## Lu2Si2O7 [C2/m]
PBEsol+D3(BJ) results
theoretical VBM–CBM gap: 4.65 eV
experimental value: optical gap = 7.15 eV (10 K, exciton peak in synchrotron VUV luminescence excitation)

## CaTa2O6 [C2/m, no. 12]
rVV10 results
remark: doubtful: it includes the strain energy of another functional's geometry
ΔE_f: -3.18 eV/atom

## ordered Ca0.5Ba0.5TiO3 [Amm2, no. 38]
r2SCAN results
remark: doubtful: two programs disagree under PBEsol
incompressibility: 98 GPa

## KVOBr3Cl [P1, no. 1], +1.5% (001) biaxial strain, out-of-plane dimension fixed
optPBE-vdW results
theoretical VBM–CBM gap: 0.75 eV

## β-TeO3, under uniaxial strain of +3% in the [0001] direction, other dimensions fixed
M06-SX results
theoretical direct band gap: 2.997 eV

## ordered Ba0.25Sr0.75IBr [Pm, no. 6]
r2SCAN results
⟨ε_∞⟩: 3.844
orientationally averaged refractive index in the long-wavelength limit: 1.961

## ordered Mg0.8Cd0.2Se [R3m, no. 160]
PET-MAD-S 1.6 (machine-learned potential) results
remark: without LO-TO splitting
top zone-centre optical mode: 331 cm^-1

## Ga5P2As2Sb [R3m]
PET-OMAD-S (machine-learned potential) results
isotropic shear modulus μ (Hill approximation): 35.85 GPa
E_VRH: 90.86 GPa
C11: 118.3 GPa
C12: 41.52 GPa
C13: 33.44 GPa
C33: 132.5 GPa

## RaAlInTe4 [I222, no. 23], -2.4% uniaxial strain parallel to [100]
r2SCAN results
remark: without LO-TO splitting
top zone-centre optical mode: 312 cm^-1

## ordered Rb0.5K0.5LiTe [P4mm, no. 99]
GAM results
C33: 25.51 GPa
C44: 8.98 GPa
VRH Poisson's ratio: 0.248
v_L (polycrystal): 3.066 km/s
polycrystalline transverse sound velocity: 1.776 km/s
θ_D^el: 182.0 K

## ordered Sr0.75Ca0.25Sb2 [Cm, no. 8]
PBEsol results
polycrystalline transverse sound velocity: 1.853 km/s
θ_D^el: 198.3 K

## Cd4Pt2InAl [P-6m2]
PBEsol results
C33: 181.6 GPa
C44: 39.71 GPa
VRH Poisson's ratio: 0.332
v_L (polycrystal): 3.973 km/s
polycrystalline transverse sound velocity: 1.994 km/s
θ_D^el: 249.5 K

## Cu4SnTe4 [I-42m, no. 121]
PBEsol results
remark: without LO-TO splitting
top zone-centre optical mode: 187 cm^-1

## ordered In0.75Al0.25As0.5Sb0.5 [Pmm2, no. 25], +1% uniaxial strain parallel to [010]
r2SCAN results
lowest zone-centre optic mode frequency (negative when imaginary): 38.21 cm^-1

## VPbO2 [R-3m, no. 166], -2% uniaxial strain parallel to [11-20]
r2SCAN results
remark: doubtful: the cells may be in different spin or electronic states, so their differences needn't come from the stated change; without LO-TO splitting
top zone-centre optical mode: 524 cm^-1

## LiFeF6 [P312, no. 149]
PBEsol results
remark: doubtful
orientationally averaged effective hole mass (harmonic average): 5.766 m_e

## LuSb2O4Cl [P4/mmm, no. 123], biaxial ε_∥ = +0.8%, (100) plane
r2SCAN+D3(BJ) results
volume per atom: 15.2 Å³/atom

## ordered GeS0.4Te0.6 [Cm, no. 8]
r2SCAN results
orientationally averaged effective hole mass (harmonic average): 0.300 m_e

## TiGe2C3 [P63mc]
WC results
theoretical direct band gap: 1.665 eV

## Sc3RhZn2 [P4/mmm, no. 123]
PET-OMat-S (machine-learned potential) results
volume per atom: 18.1 Å³/atom

## ordered LiMg0.5Cd0.5N [R3m, no. 160], with the lattice vectors of Li2MgZnN2
r2SCANh results
theoretical VBM–CBM gap: 2.10 eV

## ordered Si0.5Ge0.5 [Pmma, no. 51], P = 3 GPa
WC results
theoretical direct band gap: 0.444 eV

## ordered Hg0.8Zn0.2S [R3m, no. 160]
Stillinger-Weber (force field) results
isotropic shear modulus μ (Hill approximation): 26.19 GPa
E_VRH: 70.55 GPa
C11: 115.3 GPa
C12: 58.33 GPa
C13: 55.83 GPa
C33: 119.7 GPa

## h-BN [P63/mmc]
G0W0+BSE results
E_b (lowest direct exciton): 0.852 eV
first bright exciton energy E_X: 5.771 eV
real part of the complex refractive index at 589 nm with excitonic effects: 2.109
experimental value: exciton binding energy = 130 meV, or 0.13 eV (hexagonal), refractive index = 1.952 (3-coordinated, at 589 nm, mean over crystal directions)